Computed values

[DFT-r2SCAN] CrVO4-type PVO4 (Cmcm), -1.5% biaxial strain in the (001) plane: net magnetic moment μ = 0.33 μB per atom
[DFT-PBEsol] BiMn2SrO6 (I4mm, No. 107), -2.4% uniaxial strain along [100]: net magnetic moment μ = 0.70 μB per atom
[HSEsol] Ni2GeO4F2 (Pnma): net magnetic moment μ = 0.22 μB per atom
[DFT-PBEsol] CsMn2P2 (I4/mmm), +1.6% biaxial strain in the (001) plane, other dimensions held: net magnetic moment μ = 0.71 μB per atom
[DFT (LDA)] Ti2YScO6 (R32, No. 155), at 4.5 GPa: net magnetic moment μ = 0.14 μB per atom
[AM05] CrY2CaO6 (R-3, No. 148): net magnetic moment μ = 0.20 μB per atom
[DFT (LDA)] MnO2 (P42/mnm, No. 136), on the lattice of PtO2: net magnetic moment μ = 1.00 μB per atom
[rev-vdW-DF2] MnPSe3 (C2): net magnetic moment μ = 0.00 μB per atom
[PBE+U] Mn3Na4K2O6 (C2/c, No. 15): net magnetic moment μ = 0.00 μB per atom
[DFT-PBEsol] L12 PtFe3, -1% uniaxial strain along [001]: net magnetic moment μ = 1.98 μB per atom [observed: unstrained Fe0.75Pt0.25 (alloy, Fm-3m): saturation moment per atom 2.2 μB (magnetization)]
[PBEsol+U] Zn5MnO6 (Cm, No. 8) (remark: not the ground state): net magnetic moment μ = 0.42 μB per atom
[DFT (LDA)] TiNiTl (P-62m): net magnetic moment μ = 0.05 μB per atom
[DFT-PBE] Ni2Rh2Y3Ge4 (Immm, No. 71): net magnetic moment μ = 0.00 μB per atom
[revPBE] NiCrAs (P-62m, No. 189), +2.25% shear strain between [11-20] and [1-100]: net magnetic moment μ = 1.05 μB per atom [observed: unstrained NiCrAs (P-62m): saturation moment per atom 0.3713 μB (powder, 4.2 K, SQUID magnetometry)]
[DFT (LDA)] Heusler MnPd2Sb (Fm-3m), +1.6% uniaxial strain along [001]: net magnetic moment μ = 1.05 μB per atom [observed: unstrained MnPd2Sb (Fm-3m): saturation moment per atom 1.1 μB (powder)]
[DFT-PBEsol] AuCoMn2 (P4/mmm, No. 123) (remark: not the ground state): net magnetic moment μ = 2.20 μB per atom
[PBE+U] VBr3, two-dimensional crystal, +1.5% biaxial strain in its plane: net magnetic moment μ = 0.50 μB per atom
[DFT-PBEsol] LaSbFe2O6 (R32, No. 155): net magnetic moment μ = 0.60 μB per atom
[DFT-r2SCAN] AlInNi2O5 (P63/mmc, No. 194): net magnetic moment μ = 0.00 μB per atom
[DFT-r2SCAN] Cr3NiSrO8 (R-3m, No. 166): net magnetic moment μ = 0.61 μB per atom
[WC] FeMn (Pm-3m, No. 221): net magnetic moment μ = 1.51 μB per atom
[DFT-PBE] SrCoGa (Pbcm): net magnetic moment μ = 0.03 μB per atom
[WC] Zr2NdNaO6 (Fm-3m, No. 225): net magnetic moment μ = 0.30 μB per atom
[PW91] cubic FeLaO3, at 5 GPa (remark: doubtful): net magnetic moment μ = 0.53 μB per atom [observed: FeLaO3 (orthorhombic perovskite, Pnma) at ambient pressure: saturation moment per atom 0.0088 μB (single crystal, in a saturating field, weak ferromagnetic moment of canted antiferromagnet)]
[DFT-PBE] MoWFe2O8 (P2, No. 3), +1.6% biaxial strain in the (010) plane, other dimensions held: net magnetic moment μ = 0.67 μB per atom
[DFT-PBEsol] spinel Cr2CoO4: net magnetic moment μ = 0.43 μB per atom [observed: saturation moment per atom 0.0257 μB (spinel, 0 K)]
[DFT-PBEsol] wurtzite MnO, spins alternating (0001) planes: net magnetic moment μ = 0.00 μB per atom
[PBE+U] Pt3GdCa2As3 (I41md, No. 109): net magnetic moment μ = 0.79 μB per atom
[r²SCAN+rVV10] NiIr5Ti4 (P4/mmm, No. 123) (remark: doubtful): net magnetic moment μ = 0.04 μB per atom
[DFT-PBE] CrMnAsCl (P3m1, No. 156), at 4 GPa: net magnetic moment μ = 1.78 μB per atom
[PBE+U] LuCrO3 (Pnma): net magnetic moment μ = 0.00 μB per atom
[PW91] Al5Cu3Co (P2/m, No. 10), at 4 GPa: net magnetic moment μ = 0.02 μB per atom